Simulation summary

(110) zinc-blende cadmium(II) sulfide surface (#216), 12.6 Å thin film | DFT-PBE | ionization potential 5.99 eV [experiment: CdS (phase not stated): ionisation energy = 6.7 eV (single crystal, (110) face, 1x1 surface)]
sylvite (potassium chloride), (001) surface, 18.7 Å thin film | DFT (r2SCAN) | ionization potential 6.55 eV [experiment: KCl (Fm-3m): ionisation energy = 8.6 eV (slow-electron absorption)]
(11-20) InAl2AsSb2 surface (#156), 4.4 Å thin film | DFT (r2SCAN) | ionization potential 5.41 eV
(11-20) Ag2LiCl2Br surface (#156), 3.8 Å thin film | hybrid DFT (HSE06) | ionization potential 7.20 eV
PbI2 (lead diiodide) (#136), (001) surface, 4.7 Å thin film | DFT (LDA) | ionization potential 6.30 eV
hexagonal diamond (carbon), (10-11) surface, 4.8 Å slab, dangling bonds saturated with H | PBE0@PBE | ionization potential 4.94 eV
Sn3GeO4 (#4), sheet, 2 layers thick | DFT (LDA) (remark: doubtful) | ionization potential 4.88 eV
(001) B1 lead(II) telluride surface, 12.9 Å thin film | DFT (r2SCAN) | ionization potential 4.76 eV [experiment: PbTe (Fm-3m): ionisation energy = 5 eV (sum of gap and electron affinity)]
(100) InAl2PAs2 surface (#44), 8.2 Å thin film | DFT-PBE | ionization potential 5.31 eV
(110) anatase hafnium dioxide surface, 7.0 Å thin film | BLYP | ionization potential 5.54 eV
Ga3P2As (Cm), (010) surface, 5.8 Å film | PBE+D3(BJ) | ionization potential 5.32 eV
(110) zinc-blende ZnS surface (#216), 9.5 Å thin film | DFT (LDA) | ionization potential 6.22 eV [experiment: ionisation energy = 7.5 eV ((110) face, photoemission)]
(001) alpha-cristobalite silicon dioxide surface (#92), 5.3 Å thin film | PBE0@PBE | ionization potential 9.78 eV [experiment: SiO2 (amorphous): ionisation energy = 9.4 eV]
CrIBr2, sheet | DFT-PBEsol | ionization potential 5.89 eV
(11-20) SnGeSeTe surface (#160), 4.2 Å thin film | DFT-PBEsol | ionization potential 4.70 eV
Mg3SSe2 (P-3m1), (10-10) surface, 6.6 Å film | DFT-PBEsol | ionization potential 4.23 eV
(100) SrCaTi2O6 surface (#121), 8.2 Å thin film | DFT-PBE | ionization potential 6.07 eV
(11-20) GaAlPAs surface (#156), 9.8 Å thin film | DFT (LDA) | ionization potential 5.52 eV
Bi2Te3 (bismuth(III) telluride) (#166), sheet, 3 layers thick | HSE06@PBE | ionization potential 5.02 eV [experiment: Bi2Te3 (R-3m): ionisation energy = 5.3 eV (photoemission threshold)]
Sb4SeTe5 (#12), sheet, 1 ML | PBEsol+D3 | ionization potential 4.95 eV
beta-Si3N4 (P63/m), (0001) surface, 4.4 Å film | DFT (LDA) | ionization potential 6.12 eV
Sc2O3 (scandium(III) oxide) (#164), (0001) surface, 11.1 Å thin film | DFT-PBEsol | ionization potential 7.03 eV
(010) SnGeO4 surface (#65), 10.0 Å thin film | DFT-PBEsol | ionization potential 7.23 eV
(100) chalcostibite copper antimony disulfide surface, 9.0 Å thin film | DFT-PBEsol | ionization potential 5.13 eV [experiment: CuSbS2 (Pnma): ionisation energy = 4.98 eV (surface cleaned in vacuo, no thermal treatment, Sb- and S-rich surface, XPS)]
2H-SiC (P63mc), (10-10) surface, 10.7 Å film, hydrogen-capped | DFT-PBE | ionization potential 4.95 eV
(100) RbO surface (#71), 12.5 Å thin film | DFT-PBE | ionization potential 1.94 eV
GaP (gallium(III) phosphide), (110) film, film thickness ~10 Å | PBE+D3(BJ) | ionization potential 5.28 eV
SiS2 (silicon disulfide), (110) film, thickness of about 10 Å, with substitution of the outermost S by Te | HSE06@PBE | ionization potential 6.35 eV
(11-20) Al2AsSb surface (#156), 8.4 Å thin film | DFT (LDA) | ionization potential 5.35 eV
In3Se2S, sheet | DFT (LDA) | ionization potential 6.23 eV
(110) Mg3Zn2O5 surface (#139), 6.4 Å thin film | DFT-PBEsol | ionization potential 4.99 eV
WS2 (tungsten disulphide), neutral S antisite on the W site (SW) in a sheet, 36-atom simulation cell | DFT (LDA) | ionization potential 5.60 eV